MACE-MPA-0+D3(BJ) (machine-learned potential) predicts that trigonal potassium iridium sulfide (KIrS2) [P-3m1] has an isotropic shear modulus μ (Hill approximation) of 38.86 GPa, a Young's modulus (Voigt–Reuss–Hill average) of 98.53 GPa, a C11 of 155.6 GPa, a C12 of 54.06 GPa, a C13 of 34.45 GPa and a C33 of 99.80 GPa.

rev-vdW-DF2 predicts that trigonal Zr2VS4Se2 [P3m1] (at 6 GPa) has an average DOS within approximately ±0.2 eV of the Fermi level of 0.411 states/eV per atom, a spin polarization P close to the Fermi level of -27.33 % and a largest atomic spin magnetic moment of 0.586 Bohr magnetons.

BLYP gives tetragonal cesium silver cadmium sulfide (CsAgCdS2) [I-4m2] a computed E_gap of 0.98 eV. In experiments on CsAgCdS2 (alloy, I4/mmm), the band gap is 2.42 eV (diffuse reflectance).

AM05 gives B13P2 [R-3m] an average DOS within approximately ±0.4 eV of the Fermi level of 0.204 states/eV per atom.

PBEsol predicts that hexagonal intermetallic LiYbGa [P-6m2] has an average DOS within approximately ±0.2 eV of the Fermi level of 0.556 states/eV per atom.

r²SCAN+rVV10 predicts that orthorhombic tin telluride (SnTe) [Pnma] (+0.5% uniaxial strain along [010]) has a distance from Te to its farthest first-shell neighbor of 2.994 Å and a ⟨ε_⊥⟩ of -0.214 %.

r²SCAN predicts that tetragonal hafnium molybdenum silicide (Hf4MoSi3) [I4/mcm] has a lattice parameter a of 10.29 Å, a c-axis lattice parameter of 5.187 Å, a ρ_calc of 10.81 g cm⁻³, a ⟨d_NN⟩ of 2.660 Å, a d_min(Hf–first shell) of 2.721 Å and a distance from Hf to its farthest first-shell neighbor of 3.383 Å.

LDA predicts that rhombohedral calcium technetium fluoride (CaTcF6) [R-3] (-1% biaxial strain in the (0001) plane) (remark: doubtful: the average over energy may be far from the value at the Fermi level itself, and can even change the other way) has an average DOS within approximately ±0.2 eV of the Fermi level of 1.859 states/eV per atom.